crystal & symmetry & system & theory & remark & result & experimental value \\
\hline
Ge & - & neutral vacancy (V$_{Ge}$), simulation box of 32 atoms & GFN1-xTB (tight binding) & - & density of states within about 0.4 eV of the Fermi level 0.284 states/eV per atom & - \\
Cs$_2$HgGeCl$_6$ & Amm2 & neutral native Hg interstitial (Hg$_{i}$), simulation box of 30 atoms & DFT (PBEsol) & - & largest shift of a host atom 1.024 Å & - \\
Cs2TeI6 & Fm-3m & Se substituting for Te, 1 in 4 & optB88-vdW & - & calculated widest gap near the Fermi level 0.796 eV; calculated gap between filled and empty levels 0.796 eV & undoped Cs2TeI6 (Fm-3m): optical gap = 1.59 eV (UV-vis reflectance) \\
WC-type WN & - & - & PW91 & - & density of states within about 0.2 eV of the Fermi level 0.494 states/eV per atom; mean Fermi velocity 7.250 10⁵ m/s & - \\
Zr$_2$N & P4$_2$/mnm & O at the N position (O$_{N}$), 1/8 substitution & DFT (PBEsol) & - & lattice constant a 5.368 Å; lattice constant c 3.272 Å; mean distance from the doped site to its 6 nearest neighbours 2.266 Å; change in volume per atom -0.169 % & - \\
Li$_4$InGa$_3$Se$_8$ & R3m & - & MACE-MPA-0+D3(BJ) (machine-learned potential) & - & energy of formation -0.8 eV per atom & - \\
NbC & F-43m & (110) facet, 10.2 Å thin film & DFT (PBEsol) & - & surface energy 2.2 J/m² & NbC (Fm-3m): mean surface energy = 2.35 J/m² \\
NiAs-type CrTe & - & (10-10) facet, 10.7 Å thin film & DFT (PBE) & - & work function 4.5 eV & - \\
GaPO$_4$ & C222$_1$ & (110) facet, 14.5 Å thin film & HSE06@PBE & - & ionization potential 9.8 eV & - \\
ordered SnS$_{1.5}$Se$_{0.5}$ & Ima2 & Ga at the Sn position (Ga$_{Sn}$) (next to 4 S and 2 Se), 1/8 substitution & DFT (PBE) & - & lattice constant a 7.357 Å; lattice constant b 10.70 Å; lattice constant c 7.514 Å; mean distance from the doped site to its 6 nearest neighbours 2.567 Å; change in volume per atom -2.813 % & - \\
LiC & Immm & (100) surface, 9.1 Å film & optB88-vdW & doubtful: it includes the strain energy of another functional's geometry & surface energy 0.8 J/m² & - \\
Ga$_2$AlP$_2$As & P3m1 & neutral P vacancy (V$_{P}$) (next to 1 Al and 3 Ga), simulation box of 24 atoms & DFT (PBEsol) & - & mean outward shift of the defect site's first shell of neighbours -0.160 Å; largest shift of a host atom 0.483 Å & - \\
chalcopyrite CdGeP$_2$ & I-42d & Tl at the Cd position (Tl$_{Cd}$), 1/8 substitution & DFT (PBEsol) & - & substitution energy 1.3 eV & - \\
A15 Mo$_3$Re & - & - & DFT (PBE) & - & volume 16 Å³ per atom & - \\
InGa$_3$Se$_3$S & P3m1 & As at the Se position (As$_{Se}$) (site 1 of 3), 1/12 substitution & vdW-DF-cx & doubtful: the moment doesn't fit the electron count, so bands are partly filled on this k-mesh & net spin moment of the cell 0.555 μB; largest spin moment on one atom 0.110 μB & - \\
Y2O3 & R-3c & (0001) surface, 15.2 Å film & DFT-LDA & - & calculated smallest direct gap 2.606 eV & bulk Y2O3 (Ia-3): band gap = 5.6 eV (approximate value) \\
In$_4$GaAlN$_6$ & Cm & - & MACE-MPA-0 (machine-learned potential) & - & shear modulus (Hill average) 63.85 GPa; Young's modulus (Hill average) 164.3 GPa; Poisson's ratio (Hill average) 0.287; Vickers hardness (empirical estimate) 9.641 GPa; longitudinal speed of sound in a polycrystal 5.862 km/s; transverse speed of sound in a polycrystal 3.205 km/s & - \\
ferroelectric LiNbO$_3$ & - & - & vdW-DF2 & - & highest zone-centre vibration of the computed cell 828.0 cm⁻¹ & - \\
In$_2$AlGaAs$_3$Sb & Pm & neutral In on the Sb site (In$_{Sb}$), 32-atom host supercell, chemical potentials taken from the elemental phases & DFT (r2SCAN) & - & defect formation energy 1.3 eV & - \\
ordered PbS$_{0.8}$Se$_{0.2}$ & C2/m & neutral Li in an interstitial position (Li$_{i}$), 30-atom host supercell, chemical potentials taken from the elemental phases & DFT (PBE) & doubtful: it includes the strain energy of another functional's geometry & defect formation energy 0.1 eV & - \\
BSbO$_4$ & I4$_1$/amd & (110) facet, 8.9 Å thin film & r2SCAN+D3(BJ)-ATM & - & surface energy 1.5 J/m² & - \\
rock-salt MnO & Fm-3m & (001) surface, 6.5 Å film & optB88-vdW & not the ground state & density of states within about 0.2 eV of the Fermi level 0.359 states/eV per atom; spin polarisation near the Fermi level 13.67 %; largest spin moment on one atom 4.557 μB & - \\
2H-TaS$_2$ & P6$_3$/mmc & neutral S vacancy (V$_{S}$), simulation box of 24 atoms & PBE+D3(BJ) & doubtful & density of states within about 0.4 eV of the Fermi level 0.490 states/eV per atom & - \\
TiMoAl$_4$ & C2/m & - & EAM (force field) & doubtful: it relaxed to a cell whose proportions differ from the given one's by over 8%; without LO-TO splitting & top optical phonon 293 cm⁻¹ & - \\
GeIn2Te4 & - & sheet & DFT (PBEsol) & - & work function 5.2 eV & - \\
Mg$_2$GeO$_4$ & Fd-3m & neutral Ge vacancy (V$_{Ge}$), 28-atom host supercell, chemical potentials taken from the elemental phases & DFT (r2SCAN) & doubtful: the cell, or its vacuum, may be too small for this result & defect formation energy 12.8 eV & - \\
SnSe$_2$ & Fd-3m & (001) facet, 8.3 Å thin film & PBEsol+D3(BJ) & - & calculated band gap 0.3 eV & bulk SnSe2 (P-3m1): band gap = 1.2 eV (300 K, optical absorption) \\
PtSeTe & P3m1 & neutral Se on the Te site (Se$_{Te}$), 27-atom host supercell, chemical potentials taken from the elemental phases & DFT (PBE) & doubtful: it includes the strain energy of another functional's geometry & defect formation energy -0.2 eV & - \\
Pd$_2$Ni$_3$ & Immm & (001) facet, 19.9 Å thin film & PET-OMat-S (machine-learned potential) & - & surface energy 1.6 J/m² & - \\
ordered Hf$_{0.4}$Zr$_{0.6}$O$_2$ & I4/mmm & N at the O position (N$_{O}$) (site 3 of 3), x_N = 10% & WC & doubtful: the moment doesn't fit the electron count, so bands are partly filled on this k-mesh & net spin moment of the cell 0.714 μB; largest spin moment on one atom 0.428 μB & - \\
B3 AlP & - & Te at the P position (Te$_{P}$), 1/16 substitution & DFT (PBE) & doubtful & net spin moment of the cell 0.110 μB; largest spin moment on one atom 0.002 μB & - \\
ScInO$_3$ & R3c & (11-20) facet, 8.1 Å thin film & HSE03 & - & electron affinity 4.1 eV & - \\